Calculated properties

| Crystal | Space group | System | expt. | Theory | Heat of formation [eV/atom] |
|---|---|---|---|---|---|
| ThCu2Bi2 | P-3m1 | - | - | r²SCAN | -0.20 |
| Pd2IrTe6 | P-31m | - | - | r2SCAN+rVV10 | -0.35 |
| CoMnF4 | R-3m | - | - | r2SCAN+U | -2.62 |
| Sc2IrIn | Fm-3m | - | - | GGA-PBE | -0.64 |
| LiYCu2P2 | P-3m1 | - | - | GGA-PBEsol | -0.86 |
| Ga7Sb5Se2I2 | Imm2 | - | - | r2SCAN+rVV10 | -0.34 |
| CuBe2BS4 | I-42m | - | - | HSE | -0.83 |
| GaAlF6 | Imma | - | - | r2SCAN+rVV10 | -3.39 |
| KOsO3 | Pm-3m | - | - | r²SCAN | -1.44 |
| Rb2PdPt2Te4 | Fmmm | - | - | r2SCAN+rVV10 | -0.68 |
| MgPt3 | Pm-3m | - | formation enthalpy -178 kJ/mol (powder, 298 K, solution calorimetry in tin) | r²SCAN | -0.62 |
| LuAl(BO3)2 | R-3 | - | - | PBE0 | -3.03 |
| HoCuSb2 | P4/nmm | - | - | r2SCAN+rVV10 | -0.69 |
| Ba2Bi4GeS10 | P42/mbc | - | - | r2SCAN+rVV10 | -0.96 |
| ScNiAs | Pnma | - | - | r2SCAN+rVV10 | -1.11 |
| Zn2GaTe2SeI | Cm | - | - | r²SCAN | -0.61 |
| ZnSe2O4 | P21/c | - | - | r2SCAN+rVV10 | -0.95 |
| Th4AlSn | I422 | - | - | r²SCAN | -0.37 |
| Mg11NiCu8Sn10 | R3m | ISPIN = 1 | - | r²SCAN | -0.18 |
| zircon-type LuVO4 | I41/amd | - | - | r2SCAN+rVV10 | -3.29 |
| TlSb | Pm-3m | - | - | r2SCAN+rVV10 | 0.19 |
| NaScTiO4 | Pnma | - | - | r²SCAN | -3.23 |
| LiRhS2 | P-3m1 | - | - | r²SCAN | -0.97 |
| VOBr2 | Immm | - | - | r2SCAN+rVV10 | -1.61 |
| MgPdGa | P63/mmc | - | - | r²SCAN | -0.56 |
| CaMgGaP2 | R-3m | - | - | r2SCAN+rVV10 | -0.93 |
| KLaGeSe4 | P21 | - | - | r²SCAN | -1.39 |
| KNa2Nb2O4 | R-3m | - | - | r²SCAN | -2.07 |
| WC-type MoN | P-6m2 | - | MoN (phase not stated): formation enthalpy -70 kJ/mol | r²SCAN | -0.39 |
| InGa3 | R-3m | - | - | r²SCAN | 0.09 |
| LiSbS2 | Fd-3m | - | - | r2SCAN+rVV10 | -0.74 |
| Cs2AgPbCl5 | Ima2 | - | - | r²SCAN | -1.62 |